Calculated properties

formula, symmetry, case, functional, remark, result, experimental value
Hf24Si15Sb, Imm2, -, DFT (r2SCAN), -, atomic volume 18 Å3/atom, -
Co4Au5, I4/mmm, -, DFT (r2SCAN), -, formation energy per atom 0.2 eV/atom, -
ZnSiF6, R-3, "(01-12) surface plane, against: GaN", "band alignment (HSE06, as a correction to r2SCAN+rVV10)", -, "HSE06 conduction band offset relative to GaN -0.07 eV; valence-band discontinuity ΔE_v seen by holes from GaN (HSE06 hybrid functional) 5.45 eV; HSE06 min(CBO, VBO) vs. GaN -0.07 eV", -
orthorhombic BaSi2, -, (001) surface plane, r2SCAN+rVV10, about 1.1 eV more on a face of like energy, E_vac − E_CBM (semilocal DFT) 2.10 eV; ionization potential (semilocal DFT) 3.07 eV, BaSi2 (Pnma): electron affinity = 3.2 eV (film)